{"compound": "BiSbTe₃", "space_group": "#12", "method": "PET-OMat-S+D3(BJ) (machine-learned potential)", "volume per atom [Å^3/atom]": 33}
{"compound": "ScInSi₂O₇", "space_group": "#5", "system": "indium-site cadmium, substituted fraction x = 1/4", "method": "GGA-PBEsol", "ΔE_sub [eV]": 3.0}
{"compound": "ScInN2", "space_group": "R-3m", "method": "GGA-PBEsol", "volume per atom [Å^3/atom]": 12}
{"compound": "YSc₂InN₄", "space_group": "#119", "method": "PET-OMAD-S (machine-learned potential)", "E_f [eV atom⁻¹]": -1.4}
{"compound": "HfZrTi₂O₈", "space_group": "#82", "system": "neutral copper interstitial, 24 atoms per supercell", "method": "WC", "calculated width of the largest electronic gap close to EF [eV]": 1.576, "calculated energy of the lowest unoccupied state relative to the highest occupied state [eV]": 0.000}
{"compound": "Zn₇Hg₂S₃Te₆", "space_group": "#8", "method": "r2SCAN0", "calculated Eg [eV]": 1.8}
{"compound": "vacancy-ordered double perovskite Cs₂PtI₆", "method": "GGA-PBEsol", "theoretical density [g/cm³]": 5.650, "average distance from each atom to its closest neighbor [Å]": 2.968, "unit-cell parameter a [Å]": 11.29, "average distance d_avg from Cs to the 12 nearest atoms [Å]": 3.992, "measured": "a = 11.158 Å (diffraction)"}
{"compound": "ordered Mg₀.₂₅Zn₀.₇₅O", "space_group": "#6", "system": "oxygen-site nitrogen (site 4 of 8), 6.25% N-doped", "method": "GGA-PBE", "remark": "doubtful", "M_tot per cell [μB]": 0.377, "maximum local spin moment [μB]": 0.134}
{"compound": "body-centered cubic K", "system": "(111) facet, film 7.6 angstroms in thickness", "method": "PBE+D2", "remark": "doubtful: it includes the strain energy of another functional's geometry", "surface formation energy [J/m²]": 0.1, "measured": "K (Im-3m): mean surface energy 0.12 J/m²"}
{"compound": "MgZn₅O₆", "space_group": "#156", "system": "neutral zinc-site vacancy (site 3 of 5), 36 atoms per supercell", "method": "RPBE", "remark": "doubtful: the moment doesn't fit the electron count, so bands are partly filled on this k-mesh", "M_tot per cell [μB]": 1.813, "maximum local spin moment [μB]": 0.385}
{"compound": "BiGaO₃", "space_group": "#12", "system": "(001) facet, film 13.8 angstroms in thickness", "method": "HSE06@PBE", "valence band maximum below the vacuum level [eV]": 6.1}
{"compound": "TiO2-II", "space_group": "Pbcn", "system": "(100) surface, 9.2 Å film", "method": "PET-MAD-S 1.6+D3(BJ) (machine-learned potential)", "surface formation energy [J/m²]": 1.7, "measured": "TiO2 (rutile, P42/mnm): mean surface energy 2.2 J/m² (surface enthalpy)"}
{"compound": "C₃Si₃N₈", "space_group": "#6", "method": "r²SCAN", "average distance d_avg from C to the 4 nearest atoms [Å]": 1.557}
{"compound": "beta-GaSe", "space_group": "#194", "system": "two-dimensional (2D) nanosheet, 3L", "method": "r2SCAN+D3(BJ)", "average distance from each atom to its closest neighbor [Å]": 2.445, "thickness between the outermost atoms [Å]": 20.89, "average interlayer spacing [Å]": 8.070}
{"compound": "HfSeTe", "space_group": "P3m1", "system": "sheet, 1 layer", "method": "rev-vdW-DF2", "remark": "doubtful: it includes the strain energy of another functional's geometry", "cleavage energy Ecl [J/m²]": 0.3}
{"compound": "GaBN₂", "space_group": "#156", "system": "neutral boron-site vacancy, supercell size: 36 atoms, reference: pure elements", "method": "PET-OMat-S (machine-learned potential)", "ΔEf [eV]": 5.6}